DFT results

Cs4 O7 V2 [C2/m, no. 12]; HSE06; calculated E$_g$: 5.15 eV
In1 S1 Sc2 [R$\bar{3}$m, no. 166]; r2SCAN+rVV10; volumetric mass density: 4.76 g/cc; ΔE vs. competing phases: 27 meV per atom; cohesive energy per atom: 4.86 eV/atom; Fermi-level density of states: 0.49 per eV per atom
ordered Mg$_{0.5}$Cd$_{0.25}$Zn$_{0.25}$Se [I$\bar{4}$2m, no. 121]; r2SCANh; calculated E$_g$: 2.80 eV
ordered BaGe$_{0.5}$Si$_{1.5}$O$_5$ [P2$_1$, no. 4]; Boltzmann equation in r2SCAN; Wigner coherence term as a fraction of the total lattice thermal conductivity at room temperature (r2SCAN, Boltzmann transport): 26.00 %; mean phonon Γ/ω at room temperature (r2SCAN BTE): 3.90 %; isotropic average of the lattice thermal conductivity at room temperature at the r2SCAN level: 1.45 W/m·K
Li4 O5 Ta1 [C2/m, no. 12]; r2SCAN+rVV10; bulk modulus B: 87 GPa
B1 Ca1 O4 Y1 [Pnma, no. 62]; derived from AMSET without the carriers' screening of phonons (r2SCAN's bands fitted to HSE06's, with spin-orbit coupling), and from the phonons' Boltzmann equation (r2SCAN); dimensionless figure of merit at 900 K, optimised over electron concentration, with the phonon thermal conductivity scaled from 300 K: 0.073
Ba2 In1 Na2 [P4/mbm, no. 127]; r2SCAN; enthalpy of formation: -0.10 eV/atom
brookite TiO2 [Pbca], (031) surface; r2SCAN; surface energy γ: 0.98 J m-2 [expt.: TiO2 (brookite, Pbca): mean surface energy 1 J/m² (calorimetry)]
Mg3 Se1 Te2 [Cmc2$_1$, no. 36], temperature: 300; r2SCAN+rVV10; lattice thermal conductivity along [001] at room temperature obtained by solving the BTE with r2SCAN force constants: 8.76 W/m·K
chalcostibite-type CuSbSe$_2$; r2SCAN+rVV10; modulus of rigidity: 25 GPa; elastic modulus (E): 63 GPa [expt.: Young's modulus 53 GPa]
Cd4 O3 S1 [I$\bar{4}$2m, no. 121]; r2SCAN; magnetic moment per atom: 0.00 μB/atom
Ge3 Mg2 O8 [C2/m, no. 12]; G₀W₀@r2SCAN; calculated smallest vertical QP gap minus fundamental QP gap (G₀W₀ without e–h interaction): 0.28 eV
Co3 Sc1 Ti2 [P4/mmm, no. 123]; r2SCAN+rVV10; volumetric mass density: 6.31 g/cc; ΔE vs. competing phases: -5 meV per atom; cohesive energy per atom: 5.23 eV/atom; Fermi-level density of states: 0.38 per eV per atom
Te3 Y2 [Fddd, no. 70]; r2SCAN+D4; volumetric mass density: 5.34 g/cc; ΔE vs. competing phases: -95 meV per atom
Ba2CeAg2S5 [C2/m]; HSE06, with r2SCAN's spin-orbit correction; calculated bandgap of the photodiode absorber: 1.28 eV
Al1 C4 Sc3 [Cm, no. 8], spin-orbit: if heavy; anisotropic Eliashberg theory in r2SCAN; superconducting transition temperature from anisotropic Eliashberg theory in r2SCAN, including any correction for spin-orbit coupling: 0.0 K
NiAs-type TiSb [P6$_3$/mmc, no. 194], (10$\bar{1}$1)-oriented surface; r2SCAN; surface energy γ: 1.08 J m-2
Al2 C1 S1 [Pna2$_1$, no. 33]; r2SCAN+rVV10; calculated E$_g$: 3.14 eV
Zr2CuGeSi3 [Cmcm]; r2SCAN, for the best-conducting or the mean polarisation (remark: above a zero of ε1 at 0.60 eV that is too damped to count); lowest plasmon energy for the most conductive or the average polarisation: 18.01 eV
Br3 Ir1 Te6 [R$\bar{3}$c, no. 167]; r2SCAN+rVV10; a-axis lattice thermal conductivity at room temperature (r2SCAN, phonon BTE): 0.48 W/m·K; lattice thermal conductivity along the b axis at room temperature (BTE, r2SCAN): 0.48 W/m·K; lattice thermal conductivity along [001] at room temperature obtained by solving the BTE with r2SCAN force constants: 2.18 W/m·K; phonon mean free path at 50% cumulative lattice thermal conductivity at room temperature (BTE, r2SCAN): 11.9 nm; r2SCAN-BTE orientationally averaged lattice thermal conductivity at room temperature in the isotopically pure limit: 1.06 W/m·K; four-phonon scattering fraction for heat-carrying modes at room temperature from the Boltzmann transport equation with r2SCAN: 15.0 %
Fe4 Ga1 Mn1 [P3m1, no. 156], (11$\bar{2}$0)-oriented surface; r2SCAN; electron work function: 4.46 eV
ordered CdSe$_{0.2}$S$_{0.8}$ [R3m, no. 160]; HSE06; calculated min. direct gap: 1.68 eV
Lu1 O4 Y1 [P3m1, no. 156]; HSE06 (remark: without LO-TO splitting); highest-frequency Γ mode without LO–TO splitting: 985 cm⁻¹
Ce1 F1 O4 V1 [Pnma, no. 62], temperature: 300; Boltzmann equation in r2SCAN+U; mean phonon thermal conductivity κ$_{ph}$ at room temperature calculated using r2SCAN with a Hubbard U correction: 1.67 W/m·K; smallest principal value of the lattice thermal conductivity tensor at room temperature from the Boltzmann transport equation with r²SCAN+U: 1.38 W/m·K; ratio of maximum to minimum directional lattice thermal conductivity at room temperature from the Boltzmann transport equation with r2SCAN+U: 1.33; mean phonon Γ/ω at room temperature (r2SCAN+U BTE): 5.66 %; coherence fraction κ$_C$/κ$_L$ at room temperature (r2SCAN+U, BTE): 31.31 %
Bi2 Mg1 O6 Sn1 [R3, no. 146]; r2SCAN; modulus of rigidity: 44 GPa; elastic modulus (E): 114 GPa
Al8 Lu1 Mn4 [I4/mmm, no. 139]; r2SCAN; volume per atom: 15.2 Å^3/atom
Ac1 Cl1 O1 [P4/nmm, no. 129]; r2SCAN; a-axis lattice thermal conductivity at room temperature (r2SCAN, phonon BTE): 7.14 W/m·K; lattice thermal conductivity along the b axis at room temperature (BTE, r2SCAN): 7.14 W/m·K; lattice thermal conductivity along [001] at room temperature obtained by solving the BTE with r2SCAN force constants: 2.20 W/m·K; phonon mean free path at 50% cumulative lattice thermal conductivity at room temperature (BTE, r2SCAN): 15.3 nm; r2SCAN-BTE orientationally averaged lattice thermal conductivity at room temperature in the isotopically pure limit: 5.54 W/m·K; four-phonon scattering fraction for heat-carrying modes at room temperature from the Boltzmann transport equation with r2SCAN: 9.4 %
Ga1 N1 Ti2 [P6$_3$/mmc, no. 194]; r2SCAN; room-temperature resistivity: 21.9 μΩ·cm
Pb3 Sr1 [Pm$\bar{3}$m, no. 221]; r2SCAN; bulk modulus B: 40 GPa
C2 V5 [P$\bar{1}$, no. 2], (132)-oriented surface; r2SCAN; surface energy γ: 3.12 J m-2
L10 MnPd [P4/mmm, no. 123], double counting: fixed, bands: r2scan, kelvin: 600; r2SCAN+DMFT at 600 K with a fixed double counting; resistivity change with the assumed scattering rate scaled by 0.1: 12 %; paramagnetic PF (DMFT, 600 K): 5.0 μW/(cm K²); paramagnetic DMFT electronic thermal conductivity at 600 K: 13.3 W/m·K
Lu2 Mo3 O12 [Pbcn, no. 60], (100)-oriented surface; r2SCAN; surface energy γ: 0.40 J m-2